Simulation summary

Calculations on HfZrTiNi2Pd2As4 [Pm] with DFT-r2SCAN yield a volume of 16.5 Å³ per atom.
Calculations on Ba2NF [R3m] with DFT-r2SCAN yield a volume of 22.7 Å³ per atom.
With r²SCAN+rVV10, we obtain for Cs4HfTe4 [I-42m, tetragonal] a volume of 49.9 Å³ per atom.
With DFT-r2SCAN, we obtain for AuNb [P4/mmm, tetragonal] a volume of 17.4 Å³ per atom.
Calculations on La6Co3Ga [P21/m] with DFT-r2SCAN yield a volume of 27.6 Å³ per atom.
With DFT-r2SCAN, we obtain for CoGe2Tm [Cmcm, orthorhombic] a volume of 17.0 Å³ per atom.
With DFT-r2SCAN, we obtain for Ca2Pt3Si4Zr [P-4m2, tetragonal] a volume of 18.5 Å³ per atom.
Calculations on Ir2Mg2Si [Immm, orthorhombic] with DFT-r2SCAN yield a volume of 16.6 Å³ per atom.
With r²SCAN+rVV10, we obtain for AuSbSe3 [C2/m, monoclinic] a volume of 26.9 Å³ per atom.
Calculations on gallium ferrite [P1, triclinic] with r²SCAN+U yield a volume of 10.5 Å³ per atom.
Calculations on Ag3Ba2Sn5 [P-4m2, tetragonal] with DFT-r2SCAN yield a volume of 28.9 Å³ per atom.
With r²SCAN+rVV10, we obtain for C6H12Cl4N2O2Sn [P-1, triclinic] a volume of 11.9 Å³ per atom. Measurements on it find a volume of 12.34 Å³/atom (120 K, diffraction).